Computed values

At the rSCAN level, BeLi2Br4 (I-42m) shows a computed minimum direct band gap of 5.797 eV.

According to DD-PBE0, MgCdZn2S4 (No. 121) (+0.75% uniaxial strain along [110]) has a computed minimum direct band gap of 3.500 eV.

At the r2SCAN level, Mg2Zn2S3Te (No. 38) (-2.4% uniaxial strain along [010]) shows a computed minimum direct band gap of 1.599 eV.

According to LDA, Sr2LaBiO6 (No. 148) (on the lattice of Ca2LaBiO6) has a computed minimum direct band gap of 2.981 eV.

At the HSE06 level, SnHgS2 (P3m1) (remark: doubtful: it relaxed to a cell whose proportions differ from the given one's by over 8%) shows a computed minimum direct band gap of 1.126 eV.

According to M06-SX, AgSn2Br5 (No. 15) has a computed minimum direct band gap of 3.642 eV.

At the PBEsol level, InGa6P7 (No. 160) shows a computed minimum direct band gap of 1.123 eV.

At the HSE06 level, ScIn3BN5 (No. 160) shows a computed minimum direct band gap of 1.268 eV.

According to PBEsol, Na2HgSiS3Se (No. 8) has a computed minimum direct band gap of 1.643 eV.

According to r2SCAN, SnB2TiSe6 (No. 148) has a computed minimum direct band gap of 0.525 eV.

According to mBJ, In2Ga2AsP2Sb (No. 3) (at 1.5 GPa) has a computed minimum direct band gap of 0.791 eV.

According to HISS, PtTeSe (No. 156) (remark: doubtful: it relaxed to a cell whose proportions differ from the given one's by over 8%) has a computed minimum direct band gap of 1.328 eV.

At the rev-vdW-DF2 level, Mg2VN3 (No. 15) (on the lattice of Mg2TaN3) shows a computed minimum direct band gap of 0.851 eV.

At the mTASK level, ZrS2 (R-3m) shows a computed minimum direct band gap of 2.509 eV.

At the HISS level, Hf2Zr2S3Se5 (No. 156) (+3% biaxial strain in the (0001) plane) shows a computed minimum direct band gap of 2.236 eV.

According to DD-RSH-CAM, ordered Mg0.25Zn0.75S (No. 215) (on the lattice of Zn3CdS4) has a computed minimum direct band gap of 4.165 eV. In experiments on Mg0.25Zn0.75S (alloy, P63mc), the band gap is 3.95 eV (film, 300 K, optical transmission).

According to DD-r2SCANH, orthorhombic cadmium orthostannate (-1.2% biaxial strain in the (100) plane) has a computed minimum direct band gap of 2.958 eV.

According to HSE06, LiNb3O8 (Cm) (at 4 GPa) has a computed minimum direct band gap of 3.986 eV. Measurements on LiNb3O8 (P21/c) at ambient pressure find a band gap of 3.89 eV (powder, optical absorption edge).

According to vdW-DF3-opt1, ordered Hf0.75Zr0.25Se2 (No. 10) (remark: doubtful: the gap is so narrow that the bands may be crossed or inverted) has a computed minimum direct band gap of 0.040 eV.

At the GW (G₀W₀@PBE) level, MgZnO2 (R3m) (+2% biaxial strain in the (0001) plane) shows a computed minimum direct band gap of 3.303 eV. As measured, MgZnO2 (alloy, P63mc) has a band gap of 4.5 eV (film).

According to HSE06, In2AlAs2Sb (No. 119) (at 4.5 GPa) has a computed minimum direct band gap of 1.147 eV.

According to GW (G₀W₀@PBEsol), BaZrO3 (P63/mmc) has a computed minimum direct band gap of 4.722 eV. Measurements on BaZrO3 (cubic perovskite, Pm-3m) find a smallest direct gap of 4.86 eV (UV-visible transmittance).

According to r2SCAN, CaSiP2O8 (No. 12) has a computed minimum direct band gap of 6.668 eV.

At the LDA level, Rb2InLaS4 (No. 10) shows a computed minimum direct band gap of 1.012 eV.

At the DD-RSH-CAM level, anatase titania (+1.5% uniaxial strain along [110], other dimensions held) shows a computed minimum direct band gap of 4.779 eV. Measurements on unstrained TiO2 (anatase, I41/amd) find a smallest direct gap of 3.98 eV (experiment quoted from earlier work).

According to HSE06, CsRb2InBr4 (No. 10) (+3.6% uniaxial strain along [010]) has a computed minimum direct band gap of 4.085 eV.

According to MS2, NaAlS2 (No. 160) has a computed minimum direct band gap of 3.542 eV.

According to EV93, PbBiO2F (P21/m) (+1.5% uniaxial strain along [001]) has a computed minimum direct band gap of 2.741 eV.

At the r2SCAN+rVV10 level, Mg2Hg2ZnS5 (No. 160) (-2.25% biaxial strain in the (11-20) plane) shows a computed minimum direct band gap of 0.892 eV.

At the MS2 level, Ti6Ga2O (Fm-3m) (remark: doubtful: the gap is so narrow that the bands may be crossed or inverted) shows a computed minimum direct band gap of 0.158 eV.

According to HSE06, LaBiO2Se (No. 11) (+3% uniaxial strain along [001]) has a computed minimum direct band gap of 3.302 eV.

According to B1WC, Ba2MgF6 (No. 139) (+1.5% biaxial strain in the (001) plane, other dimensions held) has a computed minimum direct band gap of 8.617 eV.